Computed values

* Cu8Sn (space group I4/mmm): r²SCAN+D3(BJ) volume 12.3 Å³/atom
* BaMg2AsBi (space group Cm): GAM volume 32.7 Å³/atom
* As2In3P (space group Imm2): PET-MAD-S 1.6 (machine-learned potential) volume 27.5 Å³/atom
* ZrO2 (zirconium(IV) oxide) (space group P4/nbm): r²SCAN volume 11.2 Å³/atom; vs experimental value: ZrO2 (P21/c): volume 11.88 Å³/atom (diffraction)
* HfZrSeSTe2 (space group C2/m): r²SCAN+D3(BJ) volume 27.2 Å³/atom
* ordered FeSi0.5Ge0.5 (space group P4/mmm): rMS-RPBEl volume 11.0 Å³/atom
* ordered CdSnP1.5Sb0.5 (space group C2): PET-MAD-S 1.6 (machine-learned potential) volume 27.6 Å³/atom
* ordered In0.4Ga0.2Al0.4N (space group F222): HSE volume 12.4 Å³/atom
* GaH2K (space group Cmcm): GGA-PBEsol volume 17.6 Å³/atom
* ordered Cd0.25Zn0.75S0.5Se0.5 (space group Cm): PET-OMat-S (machine-learned potential) volume 23.3 Å³/atom
* HfRh6Sc (space group P4/mmm): r²SCAN volume 14.9 Å³/atom
* Ag3Al2GaS6 (space group P31m): HSE volume 18.5 Å³/atom
* Ba3Hg2Mg3N3Sr3Zn (space group Pmmm): PET-OMat-S (machine-learned potential) volume 26.9 Å³/atom
* ordered CsK0.5Rb0.5Te3 (space group Cm): PET-OMAD-S (machine-learned potential) volume 40.3 Å³/atom
* GaLuO3 (space group Cmcm): r²SCAN volume 10.5 Å³/atom
* NPtV3 (space group C2/m): GGA-PBEsol volume 11.7 Å³/atom